DFT results

compound & symmetry & case & method & remark & result & expt. \\
\hline
ordered Hg$_{0.2}$Zn$_{0.8}$Te & R3m & - & HSE06+D3 & - & mean atomic volume 28.7 A^3/atom & - \\
β-BeO & - & - & DD-RSH-CAM & - & calculated band gap E$_g$ 11.32 eV & BeO (wurtzite, P63mc): band gap 10.6 eV \\
HfCu$_4$Al$_8$ & I4/mmm & (100) face & RPBE & - & nitrogen adsorption energy calculated with the RPBE functional -1.13 eV & - \\
Re2FeSi & Imm2 & (001) surface & RPBE & - & nitrogen adsorption energy calculated with the RPBE functional -1.35 eV & - \\
AcB$_6$ & Pm$\bar{3}$m & - & RPA on RPBE's orbitals, for r²SCAN's lowest face & - & surface formation energy calculated within the random-phase approximation (RPA) 1.67 J/m2 & - \\
InS & I4/mmm & S vacancy (V$_{S}$) & a hydrogen-like model (on r²SCAN's band mass) & a hydrogen-like estimate & depth of the deepest S vacancy level from the nearest band edge (DD-RSH-CAM) 0.00 eV; DD-RSH-CAM donor transition level below the conduction band minimum 0.00 eV & - \\
wurtzite-kesterite Cu$_2$ZnSiSe$_4$ & - & - & hybrid DFT (HSE06) & - & heat of formation -0.56 eV/atom & - \\
ordered Hf$_{0.5}$Zr$_{1.5}$C & P$\bar{3}$m1 & non-spin-polarized & DFT (r2SCAN) & - & mean atomic volume 17.2 A^3/atom & - \\
NaYO$_2$ & C2/c & - & hybrid DFT (HSE06) & - & calculated E$_g$ (direct) 5.96 eV; bandgap calculated with spin–orbit coupling (SOC) 5.94 eV & - \\
MgCdSeS & Pmn2$_1$ & - & hybrid DFT (HSE06) & - & calculated band gap E$_g$ 2.41 eV & - \\
Bi$_{17}$Sc$_6$SbO$_{36}$ & P1 & - & HSEsol & - & mean atomic volume 15.7 A^3/atom & - \\
LaCCl & C2/m & - & DFT (r2SCAN) & - & mass density 4.29 g/cm³; energy relative to competing phases 20 meV/atom; atomization energy per atom 5.80 eV/atom; density of states at the Fermi level 0.36 per eV per atom & - \\
NdDyTe2 & R-3m & - & r²SCAN+rVV10 & - & mass density 7.76 g/cm³; energy relative to competing phases 23 meV/atom; density of states at the Fermi level 0.52 per eV per atom & - \\
Ca$_3$SbBO$_3$ & P6$_3$/mmc & - & DFT (r2SCAN) & - & total magnetic moment per atom 0.00 μB/atom & - \\
otavite (CdCO$_3$) & - & - & r²SCAN+rVV10 & - & mass density 5.05 g/cm³; energy relative to competing phases -190 meV/atom; atomization energy per atom 5.04 eV/atom & density 5.0265 g/cm³ (otavite, X-ray) \\
antiperovskite Mn$_3$ZnN & Pm$\bar{3}$m & (100) face & DFT (r2SCAN) & - & r2SCAN E$_{ads}$(NH$_3$, molecular) -0.90 eV & - \\
GdNiO$_2$ & C2/m & - & hybrid DFT (HSE06) & - & heat of formation -2.47 eV/atom & - \\
Cu$_2$CdSiTe$_2$Se$_2$ & Fmm2 & - & the study of doping limits (r²SCAN+rVV10, against HSE06's band edges) & - & n-type doping limit below the conduction band minimum 0.61 eV; p-type pinning level E$_{pin}$ − E$_{VBM}$ -0.11 eV & - \\
ZrTi$_4$N$_6$ & Cmcm & - & DFT (r2SCAN) & - & modulus of rigidity 168 GPa; Young's modulus E 416 GPa & - \\
LiCu$_2$Si & Fm$\bar{3}$m & (110) face & DFT (r2SCAN) & on (110), next to Cu & activation barrier E$_a$ for H$_2$(ads) dissociation calculated with the r2SCAN functional 0.50 eV; DFT-r2SCAN reaction barrier for H$_2$ dissociation starting from the free molecule and clean surface 0.42 eV; transition-state energy E$_{TS}$ for dissociative adsorption of H$_2$ (r²SCAN) 0.42 eV & - \\
YAg$_2$ & I4/mmm & (103) face & r²SCAN+rVV10 & - & surface energy per unit area 1.50 J/m2 & - \\
tetragonal zircon BiVO4 & I41/amd & - & HSE06 with spin-orbit coupling where it matters, at 300 K & - & m*$_{DOS}$,e (HSE06) 4.59 m_e & - \\
Na$_3$Mn(CO$_3$)(PO$_4$) & P2$_1$/m & - & r²SCAN+U+rVV10 & - & total magnetic moment per atom 0.00 μB/atom & - \\
TiRu$_7$O$_{16}$ & Immm & (001) face & RPA, on RPBE's structures & - & RPA adsorption energy of H -1.37 eV & - \\